Computed values

formula	space group	theory	remark	spin magnetic moment μ_S on the chromium atom [μB]	experiment
orthorhombic samarium chromite	-	r2SCAN+U	4f moments left out	2.38	-
CrF3	R-3c	r2SCAN	-	2.37	ordered moment = 3 μB (for Cr, 4.2 K)
C15 ZrCr2	Fd-3m	rVV10	-	0.00	-
spinel CdCr2O4	Fd-3m	revPBE+D3	-	2.38	-
Cr3B4	Immm, no. 71	rev-vdW-DF2	-	0.00	-
A15 Cr3Ga	-	optB88-vdW	-	0.00	-
mcconnellite (cuprous chromite)	-	B3LYP	-	2.47	ordered moment = 2.8 μB (for Cr, give or take 0.2, the largest moment of an elliptical helix, at 5 K, by neutron diffraction, on a single crystal)
CrBr3	R-3	SCAN	-	2.79	ordered moment = 2.83 μB (rhombohedral BiI3 type, for Cr, polarized neutron diffraction)
B20 chromium monosilicide	-	PBE	-	0.30	-
Cr2O3	R-3c	LAK	-	2.41	ordered moment = 2.76 μB (for Cr, extrapolated to 0 K)
ZnCr2O4	Fd-3m	SCAN	-	2.38	-
hexagonal CrH	P63/mmc	r2SCAN+D4	-	2.29	-